Simulation summary

rhombohedral ordered Cs₀.₅Rb₀.₅O₃Cl (#160) was studied in HSE06@PBE, where its calculated band-gap energy equals 7.04 eV.
monoclinic MoSSe (#6) was studied in PBE0@PBE, where its calculated band-gap energy equals 1.90 eV. Measurements on MoSSe (P3m1) find a band gap of 1.96 eV (film, 1 layer, 13 K, scanning tunnelling spectroscopy).
monoclinic Ge₂NiRu (#4) was studied in DFT-PBE (remark: doubtful), where its DOS near EF (about ±0.2 eV) equals 0.208 states/eV per atom.
Cd9TeSe8 (R3m) (far pair) was studied in DFT-r2SCAN, where its calculated largest eigenvalue gap in the neighborhood of the Fermi level equals 1.057 eV and its calculated energy gap between occupied and unoccupied states equals 1.057 eV.
Within r²SCAN+D4, a nanosheet of trigonal ordered InSe₀.₅S₀.₅ (#164) (1 layer) (remark: doubtful: it includes the strain energy of another functional's geometry) is found to have a ΔHf of -0.65 eV/atom.
tetragonal zircon BiVO4 (I41/amd) was studied in DFT-r2SCAN, where its a-axis length equals 7.309 Å, its c lattice constant equals 6.454 Å, its density ρ equals 6.240 g/cm3, its average nearest-neighbor distance equals 1.829 Å and its shortest interatomic distance d_min equals 1.718 Å. As measured, it has a = 7.303 Å (dreyerite, zircon type, single crystal, X-ray diffraction) and a density of 6.25 g/cm³ (dreyerite, X-ray).
Within SevenNet-0 (machine-learned potential), trigonal AsGa₃PSb (#156) is found to have a V/N of 24.5 Å³ per atom.
Within rev-vdW-DF2, orthorhombic GeS (Pnma) is found to have a ΔHf of -0.37 eV/atom. Measurements on it find a formation enthalpy of -69 kJ/mol (298 K).
Within PET-OMAD-S (machine-learned potential), tetragonal CdP₂ (#98) is found to have a V/N of 21.8 Å³ per atom. As measured, CdP2 (Pna21) has a volume of 23.07 Å³/atom (diffraction).
Within revPBE, a L21 Co₂FeGe(110) slab (8.0 Å film) (remark: doubtful: it includes the strain energy of another functional's geometry) is found to have a surface formation energy of 1.35 J/m^2.
Within DFT-PBE, the (010) surface of CdZnTe2 (Cm) (8.8 Å film) (remark: doubtful: it includes the strain energy of another functional's geometry) is found to have a surface formation energy of 0.20 J/m^2.
Within PET-OMat-S (machine-learned potential), orthorhombic GeRuS (#31) is found to have a bulk modulus B0 of 142 GPa.
Hf substituting for Zr in ZrTi2Ga4 (I4/mmm) (1 in 4) was studied in DFT-PBEsol, where its DOS near EF (about ±0.4 eV) equals 0.662 states/eV per atom.
Within DFT-PBEsol, GdFe3 (R-3m) is found to have a magnetic moment per atom of 2.93 μ_B/atom. In the lab, it shows a saturation moment per atom of 0.4 μB (PuNi3 type).
Within DFT-PBEsol, a tetragonal ordered Hf₀.₅Ti₀.₅O₂(100) slab (#119) (9.7 Å film) is found to have a surface formation energy of 0.87 J/m^2.
Within PET-OMAD-S (machine-learned potential), a neutral missing sulfur atom (VS) (site 6 of 7) in trigonal Nb₃S₇SeW (#156) (36-atom cell, from the pure elements) (remark: doubtful: it includes the strain energy of another functional's geometry) is found to have an E_form of 3.60 eV.
Within DFT-PBEsol, a monoclinic ordered In₀.₄Ga₀.₆As(100) slab (#5) (18.5 Å film) is found to have an electron affinity (EA) of 3.91 eV.
Within DFT-PBE, the (111) surface of In (Im-3m) (4.3 Å film) is found to have a work function Φ of 4.02 eV. As measured, In (tetragonal, I4/mmm) has a work function of 4.12 eV.
Within DFT-PBE, neutral interstitial hydrogen (Hᵢ) in triclinic Ge₇Si₅ (#1) (24-atom cell) is found to have a calculated largest eigenvalue gap in the neighborhood of the Fermi level of 0.224 eV and a calculated energy gap between occupied and unoccupied states of 0.000 eV.
Within DFT-PBE, hexagonal Be (#194) is found to have a ρλ along the c-axis of 25.60 10⁻¹⁶ Ω m².
The (11-20) surface of MgZnO2 (P3m1) (4.9 Å film) was studied in DFT-PBE, where its surface formation energy equals 1.14 J/m^2.
an orthorhombic N₂SiZn(010) slab (#33) (9.4 Å film) was studied in DFT-PBEsol, where its surface formation energy equals 2.19 J/m^2.
Within PBE0@PBE, a nanosheet of monoclinic ordered Sn₀.₅Ge₀.₅S₀.₅Se₀.₅ (#11) (2 layers) is found to have an IP of 5.21 eV.
Within WC, a sulfur atom occupying a bromine lattice site (SBr) in rock salt BrRb (25% S) is found to have a total magnetic moment per cell of 1 μB and a maximum site-projected spin moment of 0.878 μB.